Computed values

zincblende CdO by HSE06 → calculated lowest direct bandgap 0.999 eV; vs lab value: CdO (Fm-3m): smallest direct gap = 2.28 eV
BiZnK (space group P4/nmm, #129), (100) facet, d_slab = 9.4 Å by PBEsol → mean nearest-neighbor separation 2.973 Å, slab thickness between the outermost nuclei 7.551 Å, shortest interatomic contact 2.735 Å
tetragonal WSi₂ (space group I4/mmm, #139) by PBE → atomic volume 14 Å^3/atom; vs lab value: volume = 13.48 Å³/atom (diffraction)
WMoCuAl5 (space group P4/mmm) by r2SCAN+rVV10 → density of states N(E) averaged over approximately E_F ± 0.4 eV 0.123 states/eV per atom